{"formula": "Li₂Sr intermetallic", "sg": "Fd3̄m", "xc": "PBEsol", "heat of formation [eV per atom]": 0.0}
{"formula": "RbAgF₃ (rubidium silver fluoride)", "sg": "Pm3̄m", "case": "initial space group I4/mcm", "xc": "r2SCAN", "calculated bandgap energy [eV]": 0.0}
{"formula": "InGaO3", "sg": "R-3", "case": "-1.2% biaxial strain in the (0001) plane", "xc": "PBEsol", "volume [A^3/atom]": 11, "measured": "unstrained InGaO3 (P63/mmc): volume = 11.42 Å³/atom (diffraction)"}
{"formula": "ordered Hf₀.₅Ti₀.₅O₂", "sg": "Pnc2", "case": "(001) plane strained biaxially by -1.2%", "xc": "PBE", "hole effective mass (harmonic mean over directions) [m0]": 1.417, "E(ε) − E(0) [meV per atom]": 3.662, "⟨σ_∥⟩ (tension positive) [GPa]": -3.999}